Calculated properties

[PBE+D3(BJ)] In2Ga6Se5S3 [P3m1], -1.5% biaxial strain in the (0001) plane: energy relative to the unstrained structure = 4.192 meV per atom, average in-plane stress (tensile positive) = -1.742 GPa
[TPSS] Hf₂CN [Pm, monoclinic] (remark: doubtful: it includes the strain energy of another functional's geometry): heat of formation = -1.54 eV per atom
[MACE-MPA-0 (machine-learned potential)] ilmenite silver bismuthate: heat of formation = -0.75 eV per atom
[SevenNet-l3i5 (machine-learned potential)] L12 Pt₃In, (111) plane strained biaxially by -1.6%: energy relative to the unstrained structure = 7.463 meV per atom, average in-plane stress (tensile positive) = -4.710 GPa
[DFT (PBE)] ZrGe₃O₈ [C222, orthorhombic], (100) plane strained biaxially by -3%: hole effective mass (harmonic mean over directions) = 2.587 m₀, energy relative to the unstrained structure = 14.79 meV per atom, average in-plane stress (tensile positive) = -6.578 GPa
[DFT-LDA] Si (silicon): average volume per atom = 19.8 Å³ per atom; vs experimental value: volume = 20.02 Å³/atom (diffraction)
[DFT (PBE)] HfO2 [P42/nmc]: elastic constant C11 = 364.9 GPa, elastic constant C12 = 230.5 GPa, elastic constant C13 = 56.90 GPa, elastic constant C33 = 277.1 GPa, elastic constant C44 = 6.59 GPa
[r2SCAN meta-GGA] ordered Mg₀.₅Zn₀.₅ [Pm3̄m, cubic], external pressure of 7.5 GPa: average volume per atom = 15.6 Å³ per atom
[DFT (PBE)] ordered InSb₀.₇₅P₀.₂₅ [P4̄3m, cubic]: average volume per atom = 33.8 Å³ per atom
[DFT (PBE)] InAlAsP [P3m1, trigonal]: lowest Γ-point phonon frequency excluding acoustic modes (imaginary reported as negative) = 60.88 1/cm
[DFT (PBEsol)] 4H-ZnS [P63mc], +2.4% biaxial strain in the (0001) plane: energy relative to the unstrained structure = 9.769 meV per atom, average in-plane stress (tensile positive) = 3.571 GPa
[DFT (PBE)] ordered Ge₀.₇₅Si₀.₂₅ [R3m, rhombohedral], (112̄0) plane strained biaxially by -2.4%: average volume per atom = 22.2 Å³ per atom
[rVV10] Sn₄C₉Si₃ [P3m1, trigonal], (0001) plane strained biaxially by +0.8%: ε⊥ (normal to the (0001) plane) = -0.121 %
[r2SCAN meta-GGA] Cu₃Co [P4/mmm, tetragonal]: net spin moment = 0.46 μB/atom
[PET-OMat-S (machine-learned potential)] PtCu [P4/mmm, tetragonal], external pressure of 3 GPa (remark: without LO-TO splitting): maximum zone-center phonon frequency (no LO-TO splitting) = 229 1/cm
[DFT (PBEsol)] CuInS₂ (copper indium sulfide) [I4̄2d, tetragonal], lattice fixed to that of CuGaS₂: ⟨dNN⟩ = 2.232 Å, avg. NN distance at the In site (4 neighbors) = 2.397 Å
[DFT (PBE)] PdCo₅ [P6̄m2, hexagonal]: net spin moment = 1.44 μB/atom
[DFT (PBEsol)] IrPt [P3̄m1, trigonal]: calculated energy band gap = 0.00 eV
[DFT (PBEsol)] LiInTe₂ (lithium indium telluride) [R3̄m, rhombohedral] (remark: doubtful): density of states within about 0.4 eV of the Fermi energy = 0.251 states/eV per atom
[DFT (PBE)] CoNiGeSi [P2₁, monoclinic], (001) plane strained biaxially by +1.6%: longest Ni bond length in the first coordination shell = 2.861 Å, ε⊥ (normal to the (001) plane) = -1.608 %
[SevenNet-l3i5 (machine-learned potential)] Ta₃Mo₂ [Fmmm, orthorhombic]: K0 = 213 GPa
[DFT (PBEsol)] HfPtSi [Pnma, orthorhombic], uniaxial strain ∥ [001]: -3%: average volume per atom = 15.7 Å³ per atom; vs experimental value: unstrained HfPtSi (Pnma): volume = 15.91 Å³/atom (diffraction)
[PBE+D3(BJ)] Sn2S3Se [P3m1]: average volume per atom = 23.4 Å³ per atom
[DFT (PBEsol)] WMoS4, sheet, +2% biaxial strain in its plane: energy relative to the unstrained structure = 11.69 meV per atom, average in-plane stress σ2D (+ tensile, − compressive) = 3.317 N/m
[DFT (PBE)] Sn₂Ge₃SeTe₄ [Cm, monoclinic] (remark: doubtful: it includes the strain energy of another functional's geometry): heat of formation = -0.17 eV per atom
[HSE06 hybrid DFT] CoNiO₄, 2D slab, -2% uniaxial strain along the shortest lattice vector: net spin moment = 0.17 μB/atom
[r2SCAN meta-GGA] alpha-tungsten diphosphide, +2.4% strain along [001], no Poisson relaxation: calculated energy band gap = 0.00 eV; vs experimental value: unstrained WP2 (Cmc21): band gap = 0 eV (a metal, no gap)
[MACE-MPA-0 (machine-learned potential)] CsNb2N6 [Fd-3m], at 7.5 GPa: average volume per atom = 16.6 Å³ per atom
[DFT (PBE)] ordered Sn₀.₁₂₅Si₀.₈₇₅ [P3m1, trigonal], lattice fixed to that of GeSi₇: density of states within about 0.2 eV of the Fermi energy = 0.104 states/eV per atom
[DFT-LDA] La₂TiVO₆ [Fm3̄m, cubic]: density of states within about 0.2 eV of the Fermi energy = 0.454 states/eV per atom, spin polarization near the Fermi level = 19.51 %, largest local magnetic moment (spin contribution) = 0.668 μ_B
[PBE+D3(BJ)] SnSSe, 2D slab, under an in-plane biaxial strain of +4.8%: lowest Γ-point phonon frequency excluding acoustic modes (imaginary reported as negative) = 126.8 1/cm
[SevenNet-0 (machine-learned potential)] HfSi₃C₄ [P3m1, trigonal], lattice fixed to that of TiSi₃C₄: elastic constant C44 = 21.01 GPa